Simulation summary

Q: What does HSE give for (NO$_{2}$)BrF$_{4}$ in C2/m, #12?
A: The calculated band gap is 3.50 eV.

Q: What does r2SCAN+rVV10 give for CaAgI$_{3}$ in R-3c, #167?
A: The calculated band gap is 3.56 eV.

Q: What does HSE06+D3 give for Lu$_{2}$Br$_{2}$Cl in C2/m, #12?
A: The calculated band gap is 1.33 eV.

Task: estimate the r²SCAN result for GaAcO$_{3}$ in R-3c, #167.
Answer: calculated band gap 3.85 eV

Task: estimate the HSE06 with spin-orbit coupling result for Ag2PdI6 in No. 12.
Answer: calculated band gap 1.05 eV

Task: estimate the HSE result for BaMn$_{2}$Sb$_{2}$ in P-3m1, #164.
Answer: calculated band gap 0.80 eV
In the lab, BaMn2Sb2 (tetragonal ThCr2Si2-type, I4/mmm) shows a band gap of 0.41 eV (four-probe electrical resistivity).

Task: estimate the DD-r2SCANH with spin-orbit coupling result for double perovskite Ba2MgO6U.
Answer: calculated band gap 4.56 eV

Task: estimate the r2SCAN+rVV10 result for KLiSe in P4/nmm, #129.
Answer: calculated band gap 3.22 eV

Task: estimate the HSE result for Cs2Te2S in P21.
Answer: calculated band gap 1.55 eV

Task: estimate the HSE result for Cs2NaInF6 in Fm-3m.
Answer: calculated band gap 7.82 eV

Q: What does r²SCAN give for KHf$_{3}$N$_{4}$ in R3m, #160?
A: The calculated band gap is 0.00 eV.

Task: estimate the r2SCAN+rVV10 result for CsZrF$_{5}$ in P4/m, #83.
Answer: calculated band gap 6.78 eV

Task: estimate the r2SCAN+D4 result for TiOCl2 in Imm2.
Answer: calculated band gap 2.27 eV

Q: What does HSE give for Hf$_{3}$SnO$_{8}$ in P2, #3?
A: The calculated band gap is 5.52 eV.

Task: estimate the r2SCAN+rVV10 result for LiAlF$_{4}$ in C2/c, #15.
Answer: calculated band gap 8.46 eV

Task: estimate the HSE result for SnWO$_{4}$ in I4$_{1}$/a, #88.
Answer: calculated band gap 3.22 eV
Measurements on SnWO4 (β, P213) find an optical gap of 2.91 eV (powder, microcubes).